Calculated properties

| Crystal | Space group | Case | Functional | Result | experimental value |
|---|---|---|---|---|---|
| Al12In4Mg13 | I-43m | - | r2SCAN | K0 55 GPa | - |
| ZrNi8Zn5Ga2Al2 | Amm2 | - | r2SCAN | E_f -0.39 eV atom⁻¹ | - |
| Pd2CaB | P6222 | (10-11) face | r2SCAN | electron work function 2.89 eV | - |
| WAs2O7 | P21 | - | r2SCAN+U | atomic volume 15.3 A^3/atom | - |
| Ni2Sr3O6 | R-3c | - | r2SCAN | E_f -2.21 eV atom⁻¹ | - |
| Mg6As3P | Ia-3 | - | HSE06 | calculated band gap 2.01 eV | - |
| Ni4Be3Si | R-3m | - | r2SCAN | E_f -0.48 eV atom⁻¹ | - |
| AcGe3 | P63/mmc | (10-10) face | r2SCAN | surface formation energy 0.73 J/m2 | - |
| GaZr4Sb | P-6m2 | - | r2SCAN | E_f -0.57 eV atom⁻¹ | - |
| indium mononitride | Pnnm | - | r2SCAN | K0 136 GPa | InN (P63mc): bulk modulus = 125.5 GPa (powder, x-ray diffraction in a diamond-anvil cell) |
| La3Mg3Ni2Rh | P-62m | (0001) surface, no spin | r2SCAN | surface formation energy 1.03 J/m2 | - |
| AgCu4Dy | F-43m | - | r2SCAN | atomic volume 14.7 A^3/atom | - |
| CaMnSbO7 | P-3 | - | r2SCAN+U+rVV10 | K0 44 GPa | - |
| SnZr7O16 | P-1 | - | HSE06 | calculated band gap 4.81 eV | - |
| ScGd7Si6O24 | R3 | - | r2SCAN | calculated band gap 4.62 eV | - |
| Cu4PdEr | F-43m | - | r2SCAN | K0 138 GPa | - |
| Pt2Ti9C8 | I4/mmm | - | r2SCAN | K0 249 GPa | - |
| Al2GaGeSiAs3 | R3m | (11-20) face | r2SCAN | VBM depth below vacuum 4.88 eV | - |
| aluminium orthoborate | Pnma | - | HSE06 | calculated lowest direct bandgap 7.69 eV | - |
| Sn3Co2Mn | Cmmm | - | r2SCAN | K0 99 GPa | - |
| Al2ZnIr2 | P-3m1 | - | r2SCAN | atomic volume 15.5 A^3/atom | - |
| CaCs4H4S | I4/m | (120) face | r2SCAN+rVV10 | surface formation energy 0.26 J/m2 | - |
| RhBa2HO2 | Immm | - | r2SCAN | maximum atomic magnetic moment μ_max 0.13 μB; Js 0.03 T; magnitude of the spin polarization at the Fermi level 86 %; E(lowest non-FM order) − E(FM) 8 meV per magnetic atom | - |
| Sc6MgC2O6 | Cmcm | - | r2SCAN | E_f -2.73 eV atom⁻¹ | - |
| ZrTiWN4 | P2/m | - | r2SCAN | density 7.73 g/cm^3; E_coh per atom 6.57 eV atom⁻¹; density of states at the Fermi level 0.37 per eV per atom | - |
| Si4B2O11 | P-1 | - | r2SCAN+rVV10 | energy of exfoliation 9.3 meV Å⁻² | - |
| Zn6PdRu | Fm-3m | - | r2SCAN | density 9.14 g/cm^3; ΔE vs. competing phases 3 meV/atom; E_coh per atom 2.68 eV atom⁻¹; density of states at the Fermi level 0.44 per eV per atom | - |
| Sn3Ni5Li | P63/mcm | - | r2SCAN | density 8.64 g/cm^3; ΔE vs. competing phases 86 meV/atom; E_coh per atom 3.99 eV atom⁻¹; density of states at the Fermi level 0.50 per eV per atom | - |
| HgHf2 | I4/mmm | - | r2SCAN | E_f -0.17 eV atom⁻¹ | - |
| Ti2Sb3S4 | P-1 | - | r2SCAN+D4 | density 4.37 g/cm^3; ΔE vs. competing phases 28 meV/atom; density of states at the Fermi level 0.34 per eV per atom | - |
| Th2S3F2 | Ia-3d | - | HSE06 | calculated band gap 2.80 eV | - |
| Ir2Si3S3 | R-3 | - | HSE06 | calculated band gap 1.78 eV | - |